DFT results

DFT (r2SCAN) run on In2MnZnF6 (Fm-3m), Sb substituting for Mn, 1 in 4 finished: lattice constant a = 8.445 Å, mean distance from the doped site to its 6 nearest neighbours = 2.229 Å, change in volume per atom = 3.601 %
DFT (r2SCAN) run on cubic AuInSn (No. 216), Hg atom occupying an In lattice site, site fraction 1/8 finished: lattice constant a = 6.626 Å, mean distance from the doped site to its 4 nearest neighbours = 2.924 Å, change in volume per atom = -0.270 %
DFT (PBEsol) run on Ti5MoMn6, (001)-oriented film, ~12 Å slab cut parallel to the {110} planes of the cubic parent structure finished: lattice constant a = 4.163 Å, lattice constant b = 5.876 Å, mean distance to the nearest neighbour = 2.501 Å, height between the outermost atoms = 10.49 Å
DFT (PBEsol) run on cubic Co2FeSi (No. 225), Cu atom occupying a Fe lattice site, site fraction 1/8 finished: lattice constant a = 5.548 Å, mean distance from the doped site to its 8 nearest neighbours = 2.446 Å, change in volume per atom = -0.101 %
DFT (r2SCAN) run on tetragonal GaSiTe4 (No. 82) finished: lattice constant a = 6.040 Å, lattice constant c = 10.72 Å
DFT (r2SCAN) run on tetragonal Sr2Zn4GeSi3 (No. 115) finished: lattice constant a = 4.295 Å, lattice constant c = 10.49 Å
DFT (r2SCAN) run on Au3NbTe4 (P-43m), As substituting for Te, 1 in 16 finished: lattice constant a = 6.264 Å, mean distance from the doped site to its 4 nearest neighbours = 2.520 Å, change in volume per atom = -0.733 %
DFT (PBEsol) run on NdRuAsO (P4/nmm) finished: lattice constant a = 4.041 Å, lattice constant c = 8.145 Å, density = 8.397 g/cm³, mean distance to the nearest neighbour = 2.358 Å, shortest distance between two atoms = 2.307 Å [experiment: a = 4.073, c = 8.288 Å (ZrCuSiAs type, tetragonal, 300 K, powder XRD)]
hybrid DFT (HSE06) run on scandium orthoaluminate perovskite (No. 62), As atom occupying an Al lattice site, site fraction 1/8 finished: lattice constant a = 5.258 Å, lattice constant b = 7.328 Å, lattice constant c = 4.957 Å, mean distance from the doped site to its 6 nearest neighbours = 2.067 Å, change in volume per atom = 3.259 %
DFT (r2SCAN) run on rhombohedral SnGe3Si10 (No. 160), P atom occupying a Si lattice site (site 7 of 10), site fraction 1/30 finished: lattice constant a = 3.932 Å, lattice constant c = 67.30 Å, mean distance from the doped site to its 4 nearest neighbours = 2.365 Å, change in volume per atom = -0.486 %
DFT (r2SCAN) run on monoclinic CuCo2Sn2 (No. 13) finished: lattice constant a = 4.078 Å, lattice constant b = 7.153 Å, lattice constant c = 5.196 Å
r²SCAN+rVV10 run on trigonal Ta2WSe4Te2 (No. 156), S atom occupying a Te lattice site (site 1 of 2), site fraction 1/8 finished: lattice constant a = 3.465 Å, lattice constant c = 20.67 Å, mean distance from the doped site to its 3 nearest neighbours = 2.409 Å, change in volume per atom = -0.805 %
DFT (r2SCAN) run on MgCd3HgTe5 (R3m), Bi substituting for Te (next to 3 Cd and 1 Mg), 1 in 20 finished: lattice constant a = 4.620 Å, lattice constant c = 56.99 Å, mean distance from the doped site to its 4 nearest neighbours = 2.867 Å, change in volume per atom = 0.307 %
DFT (r2SCAN) run on tetragonal SnGe2N4 (No. 122), In atom occupying a Sn lattice site, site fraction 1/4 finished: lattice constant a = 7.017 Å, lattice constant c = 7.120 Å, mean distance from the doped site to its 4 nearest neighbours = 2.100 Å, change in volume per atom = 0.912 %
DFT (r2SCAN) run on trigonal germanium carbide (No. 156), Sb atom occupying a Ge lattice site (site 5 of 5), 20% Sb substitution finished: lattice constant a = 3.272 Å, lattice constant c = 15.11 Å, mean distance from the doped site to its 4 nearest neighbours = 2.439 Å, change in volume per atom = 17.47 %
DFT (r2SCAN) run on Hg3Te2Cl2 (I213) finished: lattice constant a = 9.489 Å [experiment: a = 9.326 Å]
DFT (r2SCAN) run on rhombohedral Mg2Fe3P (No. 166) (remark: not the ground state) finished: lattice constant a = 4.961 Å, lattice constant c = 11.37 Å
DFT (PBEsol) run on MnFeCo2Ni4 (P4/mmm), Ru substituting for Co (next to 4 Mn and 8 Ni), 1 in 8 finished: lattice constant a = 3.470 Å, lattice constant c = 7.140 Å, mean distance from the doped site to its 12 nearest neighbours = 2.509 Å, change in volume per atom = 0.932 %
DFT (r2SCAN) run on monoclinic SnGe9Si2 (No. 8), Bi atom occupying a Ge lattice site (site 4 of 9), site fraction 1/27 finished: lattice constant a = 13.46 Å, lattice constant b = 4.079 Å, lattice constant c = 11.49 Å, mean distance from the doped site to its 4 nearest neighbours = 2.705 Å, change in volume per atom = 2.378 %
DFT (r2SCAN) run on hexagonal CaMg6Zn6 (No. 191) finished: lattice constant a = 5.406 Å, lattice constant c = 9.561 Å
DFT (r2SCAN) run on MgH2OCl2 (Pnma), Se substituting for Cl (4-fold site), 12.5% Se finished: lattice constant a = 9.003 Å, lattice constant b = 3.537 Å, lattice constant c = 11.57 Å, mean distance from the doped site to its 2 nearest neighbours = 2.314 Å, change in volume per atom = 1.363 %
DFT (r2SCAN) run on hexagonal trivanadium tetrasulfide (No. 176), Mn atom occupying a vanadium lattice site, site fraction 1/12 (remark: doubtful: the cells may be in different spin or electronic states, so their differences needn't come from the stated change) finished: lattice constant a = 9.180 Å, lattice constant c = 3.536 Å, mean distance from the doped site to its 8 nearest neighbours = 2.655 Å, change in volume per atom = 12.47 %
DFT (r2SCAN) run on tetragonal Ba2SrMgO (No. 123) finished: lattice constant a = 5.698 Å, lattice constant c = 5.133 Å
DFT (r2SCAN) run on Al3AsSb2 (I-4m2) finished: lattice constant a = 4.254 Å, lattice constant c = 18.01 Å